{"formula": "(10-10) In2Rh surface", "sg": "P-62m, #189", "case": "6.4 Å film", "xc": "HISS", "work function [eV]": 4.38}
{"formula": "beta-BiO4Ta", "case": "lithium substitutional on bismuth (site 2 of 2), 1 in 4", "xc": "HSE", "theoretical widest gap near the Fermi level [eV]": 2.168, "theoretical gap between filled and empty levels [eV]": 1.807, "experiment": "undoped BiO4Ta (P-1): band gap 2.77 eV (powder, UV-visible diffuse reflectance)"}
{"formula": "Cu3Ga2Sc", "sg": "P6_3/mmc, #194", "case": "titanium substitutional on scandium, 1 in 6", "xc": "GGA-PBEsol", "substitution energy [eV]": 0.66}
{"formula": "PdSnZr", "sg": "P6_3/mmc, #194", "xc": "HSE", "density of states within about 0.4 eV of the Fermi level [states/eV per atom]": 0.537}
{"formula": "(010) AgCaLaTe3 surface", "sg": "P2_1/m, #11", "case": "8.7 Å film", "xc": "HSE12s", "remark": "doubtful: it includes the strain energy of another functional's geometry", "surface energy [J/m²]": 0.67}
{"formula": "Ba2In", "sg": "Pnma, #62", "xc": "r²SCAN", "lattice constant a [Å]": 8.139, "lattice constant b [Å]": 5.939, "lattice constant c [Å]": 10.98, "density [g/cm³]": 4.873, "mean distance to the nearest neighbour [Å]": 3.595, "shortest distance between two atoms [Å]": 3.552}
{"formula": "Pd2SnTi", "case": "(110)-cut slab, about 9 Å thick", "xc": "HSE", "theoretical band gap [eV]": 0.00}
{"formula": "(100) K2PtSb2 surface", "sg": "Cmcm, #63", "case": "10.3 Å film", "xc": "DFT-LDA", "remark": "doubtful: it includes the strain energy of another functional's geometry", "surface energy [J/m²]": 0.36}
{"formula": "AlNOZn", "sg": "Pmc2_1, #26", "case": "arsenic substitutional on oxygen, 1 in 8", "xc": "r²SCAN", "lattice constant a [Å]": 3.156, "lattice constant b [Å]": 5.635, "lattice constant c [Å]": 5.213, "mean distance from the doped site to its 2 nearest neighbours [Å]": 2.313, "change in volume per atom [%]": 5.079}
{"formula": "2H-S2W", "sg": "P6_3/mmc, #194", "case": "ruthenium substitutional on tungsten, 1 in 8", "xc": "vdW-DF-C09", "remark": "doubtful: the moment doesn't fit the electron count, so bands are partly filled on this k-mesh", "theoretical widest gap near the Fermi level [eV]": 0.394, "theoretical gap between filled and empty levels [eV]": 0.000, "experiment": "undoped S2W (P63/mmc): band gap 1.35 eV (indirect, bulk)"}
{"formula": "In2AlP3", "sg": "Cmc21", "xc": "vdW-DF3-opt1", "remark": "doubtful: it includes the strain energy of another functional's geometry", "energy of formation [eV per atom]": -0.33}
{"formula": "CoFeNiPd", "sg": "P4mm, #99", "case": "neutral cobalt-on-palladium antisite defect, 32-atom cell, from the pure elements", "xc": "vdW-DF2", "remark": "doubtful: it includes the strain energy of another functional's geometry", "defect formation energy [eV]": -0.83}
{"formula": "(001) Te4Zr5 surface", "sg": "I4/m, #87", "case": "7.6 Å film", "xc": "HSE", "density of states within about 0.2 eV of the Fermi level [states/eV per atom]": 0.667}
{"formula": "thortveitite (O7Sc2Si2)", "sg": "C2/m, #12", "case": "indium substitutional on silicon, 1 in 8", "xc": "GGA-PBEsol", "net spin moment of the cell [μB]": 1, "largest spin moment on one atom [μB]": 0.138}
{"formula": "CdSb2", "sg": "I4_122, #98", "case": "tellurium substitutional on antimony, 1 in 16", "xc": "GGA-PBEsol", "density of states within about 0.4 eV of the Fermi level [states/eV per atom]": 0.217}
{"formula": "Cu2Te", "sg": "Cmcm", "xc": "PBEsol+D3", "density of states within about 0.4 eV of the Fermi level [states/eV per atom]": 0.386}